Calculated properties

* CuAu-ordered In0.5Ga0.5P (P-4m2, tetragonal): DFT (LDA) cell volume per atom 22.2 Å^3/atom
* Zr2N (P42/mnm, tetragonal): DFT-PBEsol cell volume per atom 15.8 Å^3/atom
* TiNbAlC (P-3m1), P-3m1 order with 17% unlike pairs: PET-MAD-S 1.6 (machine-learned potential) cell volume per atom 14.2 Å^3/atom
* Pt3ZnO6 (Cmmm, orthorhombic), +1% uniaxial strain along [100]: DFT-PBEsol cell volume per atom 11.2 Å^3/atom
* ilmenite-type sodium niobate (R-3, rhombohedral): DFT-PBEsol cell volume per atom 13.0 Å^3/atom [experimental value: volume = 12.83 Å³/atom (diffraction)]
* YGaAlN3 (P3m1): PET-OMat-S (machine-learned potential) cell volume per atom 11.0 Å^3/atom
* Mg4GeSiO8 (P3m1, trigonal), -1.6% uniaxial strain along [0001]: DFT-PBEsol cell volume per atom 10.7 Å^3/atom
* Li2TaOsO6 (R3, rhombohedral), -1.2% biaxial strain in the (0001) plane: DFT-PBE cell volume per atom 10.4 Å^3/atom
* Ti3Hf2C2N3 (Cm), -3% biaxial strain in the (010) plane: DFT-PBEsol cell volume per atom 10.0 Å^3/atom
* HfZr2Nb2N5 (I4mm, tetragonal), at 20 GPa: BLYP cell volume per atom 11.2 Å^3/atom
* 1T-TiTe2 (P-3m1): DFT (LDA) cell volume per atom 24.3 Å^3/atom [experimental value: volume = 26.76 Å³/atom (diffraction)]
* Ti6Ni7Al16 (Fm-3m): DFT-PBE cell volume per atom 14.2 Å^3/atom